Simulation summary

HSE03 predicts that rhombohedral CdHgSTe in R3m (P = 0.5 GPa) has a calculated band gap Eg of 0.00 eV.
LAK predicts that Ba2CuTe3 in P-6 (at 8 GPa) has a calculated band gap Eg of 0.00 eV.
HSE06@PBE gives tetragonal Cd4CCl4 in I4/mmm a calculated band gap Eg of 1.37 eV.
DFT (r2SCAN) predicts that orthorhombic SrSi6N8 in Imm2 (-4.5% [001] uniaxial strain) has a calculated band gap Eg of 3.95 eV. In experiments on unstrained SrSi6N8 (Imm2), the band gap is 3.6 eV (powder, diffuse reflectance edge).
optB88-vdW predicts that orthorhombic ordered Zr0.5Ti0.5Te2 in Cmc2_1 has a calculated band gap Eg of 0.00 eV.
mBJ predicts that Cs2Zn3N2Se in P6/mmm has a calculated band gap Eg of 1.82 eV.
r²SCANh predicts that orthorhombic CsNbWO6 in Imma has a calculated band gap Eg of 3.86 eV. In the lab, CsNbWO6 (alloy, Fd-3m) shows a band gap of 3.5 eV (diffuse reflectance).
DFT (PBE) gives Al2PAs in R3m a calculated band gap Eg of 1.42 eV.
PBE+D3(BJ) predicts that MgO (-1.5% [110] uniaxial strain) has a calculated band gap Eg of 4.84 eV. When unstrained MgO (NaCl type, Fm-3m) is measured, the band gap is 8.0 eV.
DFT (r2SCAN) gives trigonal TiSiC2 in P3m1 a calculated band gap Eg of 1.38 eV.
HSEsol predicts that Pb2ScTaS6 in Pmna has a calculated band gap Eg of 0.49 eV.
PBE0@PBE gives tetragonal Pb2GaSbO6 in P4/mmm a calculated band gap Eg of 2.42 eV.
DFT (PBEsol) gives HfTi3O8 in Cm a calculated band gap Eg of 2.92 eV.
mBJ predicts that orthorhombic Ba2LaTaO6 in Pmm2 (P = 2 GPa) has a calculated band gap Eg of 3.96 eV.
DFT (r2SCAN) predicts that paraelectric LiNbO3 in R-3c has a calculated band gap Eg of 2.98 eV. Experimentally, LiNbO3 (phase not stated) has a band gap of 4.19 eV (6 K, indirect, optical absorption).
HSE06@PBE predicts that orthorhombic ordered W0.5Mo0.5O3 in Cmm2 (P = 9 GPa) has a calculated band gap Eg of 2.60 eV.
DFT (LDA) predicts that a sheet of HfSeTe (remark: doubtful: the gap is so narrow that the bands may be crossed or inverted) has a calculated band gap Eg of 0.11 eV.
HSE06@PBE gives tetragonal TeI2 in P4_2/mnm (P = 2 GPa) a calculated band gap Eg of 0.42 eV.
DFT (PBEsol) predicts that monoclinic YTaO4 in P2_1 ((010) plane strained biaxially by +1%, remaining dimensions unchanged) has a calculated band gap Eg of 3.10 eV. Experimentally, YTaO4 (phase not stated) has an optical gap of 5.1 eV (undoped, absorption and luminescence spectra).
r²SCANh predicts that α2-Ti3Ga ((0001) in-plane biaxial strain of -1.5%) has a calculated band gap Eg of 0.00 eV.
HSE06@PBE gives SnSiO4 in P2 (+2% biaxial strain in the (001) plane, other dimensions held) a calculated band gap Eg of 4.41 eV.
DFT (r2SCAN) predicts that tetragonal ordered Sn0.25Si0.75 in P-4m2 ((001) in-plane biaxial strain of -3%) has a calculated band gap Eg of 0.00 eV.
DFT (PBEsol) predicts that a free-standing 2D crystal of TaWMoS6 (+1.2% in-plane biaxial strain) has a calculated band gap Eg of 0.00 eV.
PBE+D3(BJ) gives tetragonal SrZrO2Br2 in P4mm (same cell size and shape as CdZrO2Br2) a calculated band gap Eg of 2.13 eV.
HSE06@PBE predicts that trigonal Mg2PBr in P3m1 ((0001) in-plane biaxial strain of -2.4%) has a calculated band gap Eg of 2.44 eV.
revPBE predicts that monoclinic Y3Sc4N7 in C2/m (C2/m ordering, 48% unlike pairs) (remark: doubtful: the gap is so narrow that the bands may be crossed or inverted) has a calculated band gap Eg of 0.13 eV.
DFT (PBEsol) gives Mo5Cr2 in Fmmm (-1% biaxial strain in the (001) plane) a calculated band gap Eg of 0.00 eV.
HSE06@PBE predicts that Li2HfWO6 in R3 (-4.5% uniaxial strain along [0001]) has a calculated band gap Eg of 4.92 eV.
DFT (PBE) predicts that trigonal ordered Sc0.5In0.5N in P-3m1 has a calculated band gap Eg of 0.71 eV.
vdW-DF-C09 gives orthorhombic CuBiO2 in Immm ((010) in-plane biaxial strain of -2.25%) a calculated band gap Eg of 0.46 eV.
DFT (PBE) gives rhombohedral LiAgTa2O6 in R3 ((0001) in-plane biaxial strain of -3%) a calculated band gap Eg of 2.28 eV.
r²SCAN+D3(BJ)-ATM gives Ga3PSb2 in I-4m2 a calculated band gap Eg of 0.51 eV.